DFT results

BaLa2SnO6 (space group R3), +1.5% uniaxial strain along [0001]
functional: RS-DDH
calculated band gap: 5.5 eV

Ca₂ZrSnN₄ (space group P2/m, #10), at p = 2 GPa
functional: HSE12s
calculated band gap: 2.4 eV

PbCuAgGeS₃Se (space group P1, #1)
functional: DD-r²SCANH
calculated band gap: 2.1 eV

ordered GaP₀.₆As₀.₂Sb₀.₂ (space group R3m, #160)
functional: hybrid DFT (HSE06)
calculated band gap: 0.6 eV

3R-MoSSe (space group R3m)
functional: GAM
calculated band gap: 0.9 eV
experiment: MoSSe (P3m1): optical gap = 1.68 eV (film, 1 layer, photoluminescence)

C₅Sb₄ (space group R3c, #161)
functional: rVV10
calculated band gap: 0.0 eV

manganese aluminum (MnAl) (space group Pm3̄m, #221), (111) biaxial strain, ε = -1%
functional: DFT (LDA)
calculated band gap: 0.0 eV

alpha-N (space group Pa-3), at 3 GPa
functional: DD-r²SCANH
calculated band gap: 13.2 eV
experiment: N2 (Pa-3): optical gap = 8.5 eV (film, 6 K, VUV absorption)

NaRb2TlF6 (space group R-3)
functional: hybrid DFT (HSE06)
calculated band gap: 5.7 eV

Hg₂PtCu₃ (space group P3̄m1, #164)
functional: HSEsol+SOC
calculated band gap: 0.0 eV

Na₃LuBrCl₅ (space group P1, #1)
functional: HISS
calculated band gap: 6.9 eV

Mn₂OsC₆As₆ (space group P3̄1m, #162)
functional: hybrid DFT (HSE06)
remark: doubtful
calculated band gap: 0.2 eV

TiNiCuAl (space group P-6m2), on the lattice of ZrNiCuAl
functional: LDA (VWN)
calculated band gap: 0.0 eV

CaZnOS (space group P63mc), +1.5% uniaxial strain along [11-20]
functional: DFT (LDA)
calculated band gap: 3.0 eV
experiment: unstrained CaZnOS (P63mc): band gap = 4.27 eV (powder, diffuse reflectance)

TaCu₃ (space group P4/mmm, #123)
functional: N12-SX
calculated band gap: 0.0 eV

HfZr2Co3Zn3In3 (space group Imm2), +1% biaxial strain in the (001) plane
functional: HSEsol
remark: doubtful: the gap is so narrow that the bands may be crossed or inverted
calculated band gap: 0.1 eV